Computed values

In experiments on SiAs2 (Pa-3), a = 6.023 Å (diffraction). Within RPBE, cubic silicon diarsenide is found to have a lattice parameter a of 6.145 Å.

Experiment gives LuH2 (Fm-3m) a = 5.033 Å (fluorite type). Within RPBE, cubic lutetium dihydride is found to have a lattice parameter a of 5.065 Å.

In experiments on LiNbO3 (R3c), a = 5.148, c = 13.863 Å (hexagonal axes). Within HSE06+D3, ferroelectric lithium metaniobate [R3c] is found to have a lattice parameter a of 5.066 Å and a cell length c of 13.716 Å.

When Ru2La (Fd-3m) is measured, a = 7.702 Å (cubic Laves phase, MgCu2 type). cubic Laves phase Ru₂La was studied in r2SCAN0, where its lattice parameter a equals 7.735 Å.